rhombohedral KYS₂ [R-3m, #166], under 2 GPa
functional: PBE
volume: 25 Å³/atom
measured: KYS2 (R-3m) at ambient pressure: volume = 25.54 Å³/atom (293 K, diffraction)

rock-salt RbBr
functional: PBEsol
volume: 40 Å³/atom
measured: volume = 40.65 Å³/atom (diffraction)

NiAs-type PdTe
functional: LDA
volume: 21 Å³/atom
measured: volume = 21.17 Å³/atom (diffraction)

rutile GeO₂
functional: PBE
volume: 10 Å³/atom
measured: volume = 9.23 Å³/atom (diffraction)

CsCl-type LaTl [Pm-3m]
functional: PBEsol
volume: 30 Å³/atom
measured: volume = 30.49 Å³/atom (diffraction)

TaGa3 [I4/mmm]
functional: PBE
volume: 16 Å³/atom
measured: volume = 16.05 Å³/atom (diffraction)

cubic YPtSb [F-43m, #216], under 1.5 GPa
functional: LDA
volume: 22 Å³/atom
measured: YPtSb (F-43m) at ambient pressure: volume = 23.05 Å³/atom (diffraction)

γ-TiAl [P4/mmm], at 6 GPa
functional: PBE
volume: 15 Å³/atom

B1 MgS
functional: SevenNet-0 (machine-learned potential)
volume: 18 Å³/atom
measured: volume = 17.61 Å³/atom (diffraction)

cubic C [Fd-3m, #227], +0.8% uniaxial deformation along [001]
functional: PBEsol
volume: 6 Å³/atom
measured: unstrained C (Fd-3m): volume = 5.67 Å³/atom (diffraction)

zinc-blende ZnS [F-43m, #216], under 6 GPa
functional: WC
volume: 18 Å³/atom
measured: ZnS (F-43m) at ambient pressure: volume = 19.84 Å³/atom (diffraction)

trigonal MoTaC₂ [P-3m1, #164]
functional: PBEsol
volume: 11 Å³/atom

half-Heusler HfPtGe, +0.8% uniaxial deformation along [001]
functional: PET-MAD-S 1.6+D3(BJ) (machine-learned potential)
volume: 19 Å³/atom

orthorhombic BN [Fmm2, #42], (010)-plane biaxial strain: +3%
functional: GFN1-xTB (tight binding)
volume: 10 Å³/atom
measured: unstrained BN (F-43m): volume = 5.91 Å³/atom (diffraction)

β-cristobalite SiO₂ [I-42d, #122], -2% uniaxial deformation along [001]
functional: PBEsol
volume: 15 Å³/atom
measured: unstrained SiO2 (P3221): volume = 13.03 Å³/atom (diffraction)

GeSi3 [P3m1], -0.8% biaxial strain in the (0001) plane
functional: Tersoff (force field)
volume: 20 Å³/atom